{"formula": "HfZrTi2O8", "sg": "#12", "xc": "PBEsol", "calculated minimum vertical band gap [eV]": 2.364}
{"formula": "TaAsO5", "sg": "#62", "case": "sheared by +2.4% between the [100] and [001] axes", "xc": "HSE06@PBE", "calculated minimum vertical band gap [eV]": 4.911}
{"formula": "gallium(III) nitride", "case": "under biaxial strain of -0.75% in the (0001) plane", "xc": "GW (G0W0 from PBE)", "calculated minimum vertical band gap [eV]": 3.168, "experimental value": "unstrained GaN (hexagonal, P63mc): band gap 3.4 eV"}
{"formula": "GeZnO2", "sg": "Pmc21", "xc": "PBE", "calculated minimum vertical band gap [eV]": 2.246}
{"formula": "3R-WS2", "sg": "R3m", "case": "+1.2% shear strain between [1-100] and [0001]", "xc": "LDA", "calculated minimum vertical band gap [eV]": 2.001, "experimental value": "unstrained WS2 (3R, R3m): smallest direct gap 2.06 eV (77 K, A exciton transition energy, exciton binding not added)"}
{"formula": "silicon dioxide", "sg": "#46", "case": "under biaxial strain of +0.75% in the (100) plane", "xc": "HSE06@PBE", "calculated minimum vertical band gap [eV]": 7.695, "experimental value": "unstrained SiO2 (P42/mnm): optical gap 8.75 eV (single crystal, 290 K, optical absorption threshold)"}
{"formula": "Cd4S3Se", "sg": "P3m1", "xc": "HSE06@PBE", "calculated minimum vertical band gap [eV]": 1.637}
{"formula": "nantokite (cuprous chloride)", "xc": "GFN1-xTB (tight binding)", "calculated minimum vertical band gap [eV]": 1.755, "experimental value": "band gap 3.4 eV (direct)"}
{"formula": "silver aluminum disulfide", "sg": "#156", "case": "uniaxial strain ∥ [1-100]: +2%, transverse dimensions constant", "xc": "PBE+D3(BJ)", "calculated minimum vertical band gap [eV]": 1.812, "experimental value": "unstrained AgAlS2 (chalcopyrite, I-42d): band gap 3.13 eV"}
{"formula": "cubic CsO4Cl", "xc": "HSE06@PBE", "calculated minimum vertical band gap [eV]": 7.223}
{"formula": "Ga4NPAs2", "sg": "#82", "case": "under biaxial strain of +1% in the (001) plane", "xc": "HSE06@PBE", "calculated minimum vertical band gap [eV]": 1.065}
{"formula": "InAl3B2N6", "sg": "#156", "xc": "GW (G0W0 from PBE)", "calculated minimum vertical band gap [eV]": 2.021}
{"formula": "BaCaTi2O6", "sg": "#38", "xc": "B3LYP", "calculated minimum vertical band gap [eV]": 4.542}
{"formula": "rhombohedral barium titanium oxide", "xc": "GW (G0W0 from PBE)", "calculated minimum vertical band gap [eV]": 4.638, "experimental value": "BaTiO3 (P4mm): smallest direct gap 3.05 eV (298 K, optical absorption)"}
{"formula": "CdInAlO4", "sg": "#74", "case": "under biaxial strain of +1.5% in the (001) plane", "xc": "optB86b-vdW", "calculated minimum vertical band gap [eV]": 1.320}
{"formula": "wurtzite GaP", "sg": "P63mc", "case": "+1% uniaxial strain along [1-100]", "xc": "GW (G0W0 from PBE)", "calculated minimum vertical band gap [eV]": 2.045, "experimental value": "GaP (P63mc): band gap 2.19 eV (nanostructure, film, 10 K, photoluminescence excitation)"}
{"formula": "scheelite-type hafnium germanate", "xc": "WC", "calculated minimum vertical band gap [eV]": 4.043}
{"formula": "ordered ZnS0.5Se0.5", "sg": "#115", "xc": "revPBE+D3", "calculated minimum vertical band gap [eV]": 1.998}
{"formula": "gallia", "sg": "#206", "xc": "mBJ", "calculated minimum vertical band gap [eV]": 4.368, "experimental value": "Ga2O3 (β, C2/m): smallest direct gap 4.9 eV (ARPES)"}
{"formula": "ordered InSe0.5S0.5", "sg": "#31", "case": "(001) in-plane biaxial strain of +1.6%, no out-of-plane cell relaxation", "xc": "HSE06@PBE", "calculated minimum vertical band gap [eV]": 2.144}
{"formula": "rock-salt strontium telluride", "case": "+2% [111] uniaxial strain", "xc": "r²SCAN", "calculated minimum vertical band gap [eV]": 2.873, "experimental value": "unstrained SrTe (Fm-3m): smallest direct gap 3.6 eV (optical spectroscopy)"}
{"formula": "Ta2NbSbO10", "sg": "#38", "xc": "PBE", "calculated minimum vertical band gap [eV]": 2.864}
{"formula": "wurtzite aluminum antimonide", "case": "under biaxial strain of -1.5% in the (0001) plane", "xc": "GW (G0W0 from LDA)", "calculated minimum vertical band gap [eV]": 1.617, "experimental value": "AlSb (F-43m): smallest direct gap 2.22 eV (single crystal, 300 K, p-type, electroreflectance)"}
{"formula": "CdZnSeTe", "sg": "#25", "xc": "HSE06@PBE", "calculated minimum vertical band gap [eV]": 1.512}